Relaxed structures from a DFT study of Pt on Ta's site in LiTaO3 (R3c)

They can include metastable forms and reference structures, such as a clean host or a free molecule. Learned potentials proposed many of the starting structures, and made any amorphous part.

A periodic cell (Li16O48PtTa15, charge +3, atomic moments summing to 1.7 μB), relaxed in DD-RSH-CAM with forces of up to 0.31 eV/Å left:
80
Lattice="5.1374 -8.8982 0 -5.1374 -8.8982 0 -5.1374 -2.9661 -9.201" pbc="T T T"
Li -2.697 -16.365 -9.185
Li -7.664 -16.274 -9.171
Li -5.101 -11.909 -9.155
Ta -5.214 -6.085 -8.616
Ta -5.13 -14.822 -8.503
Ta -7.725 -10.377 -8.457
Ta -2.547 -10.404 -8.458
O -4.26 -19.441 -7.506
O -4.065 -16.069 -7.528
O -6.731 -15.128 -7.519
O -4.582 -13.281 -7.524
O -1.53 -11.76 -7.533
O -4.186 -10.638 -7.505
O -1.932 -8.912 -7.464
O -7.107 -8.83 -7.516
O -4.109 -7.182 -7.517
O -1.559 -14.974 -7.445
O -6.765 -11.659 -7.442
O -4.342 -4.381 -7.388
Li -5.089 -17.661 -7.024
Li -2.678 -13.358 -7.01
Li -7.488 -13.46 -6.92
Li -5.138 -8.915 -6.859
Pt 0.014 -11.845 -6.319
Ta -2.538 -16.302 -6.176
Ta -5.142 -11.833 -6.175
Ta -2.579 -7.438 -6.18
O -3.61 -17.56 -5.212
O -3.131 -14.733 -5.216
O -0.838 -13.189 -5.176
O -6.203 -13.137 -5.214
O -3.528 -12.129 -5.197
O -0.761 -10.451 -5.216
O -5.741 -10.317 -5.213
O -3.593 -8.703 -5.216
O -0.934 -7.708 -5.207
O -6.072 -7.644 -5.205
O -3.138 -5.858 -5.238
O -3.544 -2.997 -5.166
Li -5.137 -14.823 -4.823
Li -2.52 -19.148 -4.544
Li -2.708 -10.415 -4.531
Li -5.05 -6.021 -4.536
Ta -5.135 -8.889 -3.872
Ta -2.694 -13.36 -3.799
Ta 0.041 -8.806 -3.819
Ta -2.49 -4.546 -3.8
O 0.936 -13.567 -2.97
O -1.958 -11.809 -2.952
O 1.017 -10.207 -2.968
O -1.623 -18.048 -2.916
O -1.575 -14.61 -2.915
O -4.099 -10.171 -2.918
O -1.586 -9.12 -2.901
O -4.534 -7.351 -2.924
O -1.555 -5.818 -2.854
O -1.95 -2.958 -2.908
O -4.25 -13.552 -2.825
O 0.685 -7.363 -2.841
Li -5.156 -11.782 -2.378
Li -2.463 -16.337 -2.264
Li -0.008 -11.871 -2.3
Li -2.628 -7.467 -2.272
Ta -0.013 -14.807 -1.592
Ta -2.555 -10.375 -1.572
Ta 2.562 -10.401 -1.585
Ta 0.021 -6.023 -1.514
O -1.056 -16.097 -0.653
O -0.605 -13.284 -0.631
O 1.56 -11.681 -0.623
O -3.595 -11.647 -0.582
O -0.94 -10.604 -0.612
O -3.19 -8.857 -0.6
O 1.981 -8.873 -0.607
O -3.543 -6.182 -0.601
O -0.699 -4.466 -0.563
O -0.923 -1.724 -0.616
O -1.002 -7.26 -0.548
O 1.608 -6.141 -0.525
Li -5.184 -8.84 -0.318
